Ca4AuCu [I422], -1% (001) biaxial strain | r2SCAN | length of lattice vector a: 7.158 angstrom | c-axis lattice parameter: 6.709 angstrom | density: 4.065 g/cm^3 | avg. NN distance r_NN: 3.112 angstrom | shortest bond length from Cu to its first coordination sphere: 3.112 angstrom | longest Cu–X distance (X = first-shell neighbor): 3.355 angstrom
Cr2Mn [Cmcm], -0.8% (010) biaxial strain | r2SCAN | length of lattice vector a: 2.785 angstrom | lattice parameter b: 11.96 angstrom | c-axis lattice parameter: 3.944 angstrom | density: 8.037 g/cm^3 | avg. NN distance r_NN: 2.401 angstrom | shortest bond length from Mn to its first coordination sphere: 2.414 angstrom
SrCaS6 [P-4] | r2SCAN | length of lattice vector a: 6.676 angstrom | c-axis lattice parameter: 3.867 angstrom | density: 3.083 g/cm^3 | avg. NN distance r_NN: 2.319 angstrom
Al2BP3 [Imm2] | PBEsol | length of lattice vector a: 3.584 angstrom | lattice parameter b: 10.94 angstrom | c-axis lattice parameter: 5.248 angstrom | density: 2.546 g/cm^3 | avg. NN distance r_NN: 2.113 angstrom | shortest bond length from Al to its first coordination sphere: 2.331 angstrom
D019 Fe3Sn, uniaxial [1-100] strain of -0.5% | r2SCAN | length of lattice vector a: 5.464 angstrom | c-axis lattice parameter: 4.356 angstrom | density: 8.412 g/cm^3 | avg. NN distance r_NN: 2.540 angstrom | shortest bond length from Sn to its first coordination sphere: 2.736 angstrom | longest Sn–X distance (X = first-shell neighbor): 2.782 angstrom; vs measured: unstrained Fe3Sn (D0_19, P63/mmc): a = 5.44, c = 4.36 Å (oxygen-stabilised phase)
MgZn4SSe4 [R3m], P = 1.5 GPa | r2SCAN | length of lattice vector a: 3.970 angstrom | c-axis lattice parameter: 48.87 angstrom | density: 4.733 g/cm^3 | avg. NN distance r_NN: 2.411 angstrom | shortest bond length from Zn to its first coordination sphere: 2.316 angstrom | longest Zn–X distance (X = first-shell neighbor): 2.441 angstrom
Sr2Sb2O7 [Imma], -0.8% biaxial strain in the (001) plane | r2SCAN | length of lattice vector a: 7.423 angstrom | lattice parameter b: 10.32 angstrom | c-axis lattice parameter: 7.754 angstrom | density: 5.937 g/cm^3 | avg. NN distance r_NN: 2.050 angstrom | shortest bond length from O to its first coordination sphere: 1.933 angstrom; vs measured: Sr2Sb2O7 (Imma): a = 7.456, b = 10.371, c = 7.686 Å (powder, on the paper's own axes)
YScInN3 [Imm2] | HSE06 | length of lattice vector a: 3.313 angstrom | lattice parameter b: 4.710 angstrom | c-axis lattice parameter: 9.852 angstrom | density: 6.281 g/cm^3 | avg. NN distance r_NN: 2.294 angstrom
Pb2SnS2Te [P-3m1], P = 2 GPa | r2SCAN | length of lattice vector a: 4.269 angstrom | c-axis lattice parameter: 10.43 angstrom | density: 7.314 g/cm^3 | avg. NN distance r_NN: 2.975 angstrom | shortest bond length from Sn to its first coordination sphere: 2.912 angstrom | longest Sn–X distance (X = first-shell neighbor): 2.912 angstrom
SnGeO4 [I-4m2], P = 20 GPa | r2SCAN | length of lattice vector a: 3.773 angstrom | c-axis lattice parameter: 9.252 angstrom | density: 6.439 g/cm^3 | avg. NN distance r_NN: 1.872 angstrom | shortest bond length from O to its first coordination sphere: 1.825 angstrom | longest O–X distance (X = first-shell neighbor): 2.060 angstrom
Rb2MgI4 [I4/mmm] | r2SCAN | length of lattice vector a: 5.817 angstrom | c-axis lattice parameter: 18.23 angstrom | density: 3.785 g/cm^3 | avg. NN distance r_NN: 3.127 angstrom | average distance from I to the nearest atom: 2.917 angstrom
PdNb2S4Se2 [C2/m], uniaxial [010] strain of -0.5% | r2SCAN+D3(BJ) | length of lattice vector a: 12.16 angstrom | lattice parameter b: 3.284 angstrom | c-axis lattice parameter: 9.959 angstrom | density: 5.321 g/cm^3 | avg. NN distance r_NN: 2.425 angstrom | shortest bond length from Nb to its first coordination sphere: 2.473 angstrom
delafossite silver indium oxide [R-3m] | HSE06 | length of lattice vector a: 3.296 angstrom | c-axis lattice parameter: 18.89 angstrom | density: 7.141 g/cm^3 | avg. NN distance r_NN: 2.107 angstrom | shortest bond length from O to its first coordination sphere: 2.083 angstrom | longest O–X distance (X = first-shell neighbor): 2.181 angstrom; vs measured: a = 3.276, c = 18.875 Å (3-layer polytype, powder X-ray diffraction)
NbRh2Al3 [P4/mmm] | r2SCAN | length of lattice vector a: 2.950 angstrom | c-axis lattice parameter: 9.896 angstrom | density: 7.321 g/cm^3 | avg. NN distance r_NN: 2.612 angstrom
AgHSe [Aem2], +2% (100) biaxial strain | r2SCAN+D3(BJ) | length of lattice vector a: 6.640 angstrom | lattice parameter b: 6.069 angstrom | c-axis lattice parameter: 6.078 angstrom | density: 5.094 g/cm^3 | avg. NN distance r_NN: 1.816 angstrom | shortest bond length from H to its first coordination sphere: 1.471 angstrom
Cd6SeS3Te2 [C2] | HSE06 | length of lattice vector a: 6.170 angstrom | lattice parameter b: 18.35 angstrom | c-axis lattice parameter: 6.169 angstrom | density: 5.253 g/cm^3 | avg. NN distance r_NN: 2.620 angstrom | lattice parameter β (conventional cell): 90.01 degrees
Ag2In [Cmcm] | r2SCAN | length of lattice vector a: 8.961 angstrom | lattice parameter b: 5.242 angstrom | c-axis lattice parameter: 4.831 angstrom | density: 9.675 g/cm^3 | avg. NN distance r_NN: 2.932 angstrom
Ca3SnF2 [Cmcm] | r2SCAN | length of lattice vector a: 8.975 angstrom | lattice parameter b: 11.61 angstrom | c-axis lattice parameter: 5.263 angstrom | density: 3.353 g/cm^3 | avg. NN distance r_NN: 2.456 angstrom
In5N2AsSb2 [Cm] | r2SCAN | length of lattice vector a: 13.77 angstrom | lattice parameter b: 4.051 angstrom | c-axis lattice parameter: 10.18 angstrom | density: 6.229 g/cm^3 | avg. NN distance r_NN: 2.357 angstrom | lattice parameter β (conventional cell): 120.2 degrees
Ge3Si [P-4m2], P = 2 GPa | PBEsol | length of lattice vector a: 3.944 angstrom | c-axis lattice parameter: 5.562 angstrom | density: 4.720 g/cm^3 | avg. NN distance r_NN: 2.404 angstrom | shortest bond length from Ge to its first coordination sphere: 2.395 angstrom | longest Ge–X distance (X = first-shell neighbor): 2.432 angstrom
Cs2K2Mg4SbAs3 [I4mm], +0.75% (001) biaxial strain | HSE06 | length of lattice vector a: 6.656 angstrom | c-axis lattice parameter: 16.95 angstrom | density: 3.483 g/cm^3 | avg. NN distance r_NN: 3.034 angstrom | shortest bond length from Sb to its first coordination sphere: 2.896 angstrom | longest Sb–X distance (X = first-shell neighbor): 2.896 angstrom
Fe2CoNiPd4P4 [I-42m] | r2SCAN | length of lattice vector a: 5.088 angstrom | c-axis lattice parameter: 11.61 angstrom | density: 8.602 g/cm^3 | avg. NN distance r_NN: 2.225 angstrom | shortest bond length from Co to its first coordination sphere: 2.166 angstrom | longest Co–X distance (X = first-shell neighbor): 2.166 angstrom
Co4HfNbSi4 [Cmmm], uniaxial [100] strain of +2.4% | r2SCAN | length of lattice vector a: 5.286 angstrom | lattice parameter b: 9.545 angstrom | c-axis lattice parameter: 5.148 angstrom | density: 7.921 g/cm^3 | avg. NN distance r_NN: 2.336 angstrom | shortest bond length from Si to its first coordination sphere: 2.213 angstrom
alpha-Zr2N2S, uniaxial [0001] strain of -2.4% | r2SCAN | length of lattice vector a: 3.641 angstrom | c-axis lattice parameter: 6.284 angstrom | density: 5.583 g/cm^3 | avg. NN distance r_NN: 2.275 angstrom | shortest bond length from Zr to its first coordination sphere: 2.143 angstrom | longest Zr–X distance (X = first-shell neighbor): 2.146 angstrom; vs measured: unstrained Zr2N2S (P-3m1): a = 3.605, c = 6.421 Å (powder, diffraction)